Calculated properties

Formula & Symmetry & System & Functional & Result & experimental value \\
\hline
scandium titanium nitride (Sc$_5$TiN$_6$) & C2/m & (131) slab & DFT-r2SCAN & H$_2$ adsorption energy ΔE$_{ads}$ in the molecular state from r2SCAN -0.09 eV & - \\
CuGePS & Pca2$_1$ & - & the study of doping limits (r2SCAN+rVV10, against HSE06's band edges) & VBM-referenced Fermi energy at the hole-doping limit -0.54 eV; n-type Fermi-level limit below E$_C$ 0.16 eV; min(n-type doping limit below CBM, p-type doping limit above VBM) -0.54 eV & - \\
La3Ga5SnO14 & P321 & - & DFT-r2SCAN & computed E$_g$ 4.12 eV & band gap 4.6 eV (langasite family) \\
promethium silver telluride (PmAg$_3$Te$_3$) & R$\bar{3}$ & (0001) slab & DFT-r2SCAN & γ$_{surf}$ 0.36 J m-2 & - \\
indium aluminum selenide (InAlSe$_3$) & P6$_1$ & - & r2SCAN+rVV10 & atomic volume 26.6 Å³ per atom & - \\
Cs-K compound CsK$_2$ & Fd$\bar{3}$m & (111) slab & RPBE & workfunction 1.99 eV & - \\
magnesium zinc telluride (Mg$_3$ZnTe$_4$) & P$\bar{4}$3m & point defect $\mathrm{Ni_{i}}$ & DFT-r2SCAN & Ni binding energy (one added atom) -1.76 eV; volume change on inserting one Ni atom 3.3 Å3; difference in total cell magnetic moment (with minus without one interstitial Ni atom) 0.00 μ_B & - \\
Ba3Ti2O7 & Fmm2 & - & DFT-r2SCAN & atomic volume 14.4 Å³ per atom & - \\
La3InC & Pm-3m & - & r2SCAN+rVV10 & E$_{surf}$ for the lowest-energy termination of the most easily formed face 0.69 J m-2; Φ (lowest-energy face, lowest-energy termination) 2.94 eV & - \\
magnesium ruthenium boride (MgRuB) & P6$_2$22 & - & r2SCAN+rVV10 & atomic volume 13.4 Å³ per atom & - \\
zinc tantalum nitride (Zn$_2$TaN$_3$) & Cmc2$_1$ & - & an optimally tuned hybrid (PBE-based, with a spin-orbit correction) & computed energy difference ΔE$_g$ between the smallest direct and fundamental band gaps using the optimally tuned (OT) hybrid 0.07 eV & - \\
Be$_{16}$Si$_{16}$As$_{31}$N & C2 & - & r2SCANh & atomic volume 18.4 Å³ per atom & - \\
hafnium zirconium nitride (Hf$_4$ZrN$_5$) & I4/m & - & DFT-PBEsol & compression modulus 282 GPa & - \\
Pt-Au compound PtAu$_5$ & C2/m & - & DFT-r2SCAN & atomic volume 17.1 Å³ per atom & - \\
zinc niobium tungsten nitride (Zn$_{18}$NbW$_{17}$N$_{36}$) & P$\bar{6}$m2 & - & DFT-r2SCAN & ρ 11.46 g/cc; energy above the convex hull of competing phases 41 meV/atom; atomization energy per atom 5.16 eV per atom; density of states at the Fermi level 0.04 per eV per atom & - \\
Ce4Ni3Ga16 & P4/mmm & - & DFT-r2SCAN & G-modulus 55 GPa; modulus of elasticity 135 GPa & - \\
RbMo3Se3 & P63/m & (10-10) surface & DFT-r2SCAN & hydrogen adsorption energy calculated with the r²SCAN functional 0.95 eV; nitrogen adsorption energy calculated with the r²SCAN functional 1.59 eV; difference in adsorption energies (H minus N) at the r²SCAN level -0.64 eV & - \\
C40 niobium disilicide & P6$_4$22 & (10$\bar{1}$1) slab & DFT-r2SCAN & γ$_{surf}$ 1.94 J m-2 & - \\
Mn-Ir compound Mn$_5$Ir & Cmmm & (101) slab & DFT-r2SCAN & workfunction 3.91 eV & - \\
germanium(II) selenide & Cmcm & - & r2SCAN+D4 & exfoliation energy normalised by in-plane area 15.3 meV/Å^2 & - \\
KBiP2S6 & P21, #4 & - & DFT-HSE06 & computed E$_g$ 3.06 eV & optical gap 2.3 eV (give or take 0.1, at room temperature, by diffuse reflectance, on a powder) \\
Tl6Te3S & C2/m & - & DFT-r2SCAN & magnetic moment 0.00 μB/atom & - \\
gadolinium bismuth selenide (GdBiSe$_3$) & R3m & - & DFT-HSE06 & computed smallest direct band-gap energy E$_g$,dir 1.53 eV & - \\
Bi$_2$Se$_2$S & R$\bar{3}$m & - & r2SCAN+D4 & compression modulus 31 GPa & - \\
perovskite YRuO$_3$ & - & - & DFT-r2SCAN & ρ 6.91 g/cc; energy above the convex hull of competing phases 76 meV/atom; atomization energy per atom 6.23 eV per atom & - \\
copper aluminum tin selenide (CuAlSnSe$_4$) & I$\bar{4}$ & (110) slab & DFT-r2SCAN & γ$_{surf}$ 0.59 J m-2 & - \\
platinum zinc antimonide (PtZnSb) & F$\bar{4}$3m & - & DFT-r2SCAN & magnetic moment 0.00 μB/atom & - \\
scandium indium telluride (ScInTe$_3$) & R3m & - & derived from HSE06, and from the study of doping limits (r2SCAN+rVV10, against HSE06's band edges) & separation of the n-type and p-type Fermi-level pinning energies 1.25 eV & - \\
potassium magnesium chloride (K$_3$Mg$_2$Cl$_7$) & I4/mmm & - & TDDFT on the F centre (PBE0, in an embedded cluster) & mean F-center absorption energy (TDDFT) 2.81 eV; TD-DFT energy of the lowest component of the F-centre absorption band 2.68 eV; F-band splitting from TDDFT 0.19 eV & - \\
BiAuS2 & P21/m & - & r2SCAN+rVV10 & magnetic moment 0.00 μB/atom & - \\
vanadium silicide (V$_5$Si$_4$) & Pnma & - & DFT-r2SCAN & compression modulus 162 GPa & - \\
Nb2Mo & I4/mmm & (211) surface & DFT-r2SCAN & workfunction 3.83 eV & - \\